DFT results

crystal & symmetry & case & expt. & functional & remark & result \\
\hline
AlCu & Pm-3m & - & AlCu (C2/m): volume 14.03 Å³/atom (diffraction) & r²SCAN & - & volume 13 Å³/atom \\
In$_2$Al$_3$As$_5$ (indium aluminum arsenide) & R3m & - & - & GGA-PBE & - & volume 26 Å³/atom \\
Hf$_2$S$_3$Se & Cm & with the lattice vectors of Mo$_2$S$_3$Se & - & vdW-DF-cx & - & electronic density of states near the Fermi level (within about 0.2 eV) 0.335 states/eV per atom \\
RbCdSb (rubidium cadmium antimonide) & P4/nmm & biaxially strained by +2.4% in the (001) plane & - & LDA & - & average in-plane normal stress (+ tensile, − compressive) 1.166 GPa \\
TaSe$_2$ (tantalum selenide) & - & ultrathin sheet, uniaxial strain of +3% parallel to the shortest primitive vector & - & r²SCAN & - & electronic density of states near the Fermi level (within about 0.2 eV) 0.753 states/eV per atom \\
Ga$_3$Al$_2$As$_3$Sb$_2$ & I-4m2 & uniaxially strained by +1.5% along [110] & - & GGA-PBE & - & volume 26 Å³/atom \\
intermetallic FeCoPtNi & Pmmm & uniaxially strained by +2% along [010] & unstrained Fe0.25Co0.25Ni0.25Pt0.25 (alloy, Fm-3m): saturation moment per atom 1.464 μB (magnetization isotherm at 50 K) & GGA-PBE & - & magnetic moment per atom 1.4 μ_B/atom \\
Y$_2$SiGeO$_7$ & Cm & uniaxially strained by -2% along [010] & - & GLLB-SC & doubtful & directionally averaged hole effective mass (harmonic mean) 3.155 mₑ \\
intermetallic Ni$_9$GaAl$_2$ & P4/mmm & uniaxially strained by +3% along [100] & - & SevenNet-l3i5 (machine-learned potential) & - & energy difference ΔE with respect to the unstrained lattice 3.761 meV per atom; uniaxial stress σ (positive in tension) 3.673 GPa \\
Li$_2$NiZrO$_4$ (lithium nickel zirconium oxide) & C2/m & uniaxially strained by -0.8% along [010] & - & GGA-PBE & - & magnetic moment per atom 0.2 μ_B/atom \\
PtGe2 & Pnnm & - & - & GGA-PBEsol & - & bulk modulus B$_0$ 133 GPa \\
ScInO$_3$ (scandium indium oxide) & P6$_3$/mmc & - & - & GGA-PBEsol & - & electron effective mass 0.29 mₑ \\
Mg2IBr3 & - & sheet & - & PBE0@PBE & - & calculated smallest valence-to-conduction band gap at the same k-point 5.319 eV \\
Zn$_4$InGaO$_7$ (zinc indium gallium oxide) & P6$_3$/mmc & +2.4% biaxial strain parallel to (0001), zero out-of-plane strain & Zn4InGaO7 (amorphous): optical gap 2.85 eV (298 K, nominal target composition, film Zn content differs, Tauc plot) & GGA-PBE & - & calculated energy gap 0.8 eV \\
Li$_2$AlBZrO$_6$ & R3m & - & - & GGA-PBE & - & frequency of the lowest Γ-point optical mode (negative values denote imaginary frequencies) -229.4 cm⁻¹; relative permittivity ε$_r$ (electronic contribution, averaged over directions) 3.278; polarization-averaged long-wavelength refractive index 1.810; birefringence (n$_e$ − n$_o$) -0.102 \\
MgZn2O3 & P3m1 & +0.75% biaxial strain in the (0001) plane & - & r²SCAN & - & lattice constant a 3.277 Å; c 15.38 Å; density 4.712 g/cm^3; average nearest-neighbor distance 1.978 Å; minimum first-shell coordination distance d$_{min}$ of Mg 1.966 Å; longest center-to-vertex distance in the Mg coordination polyhedron 1.981 Å \\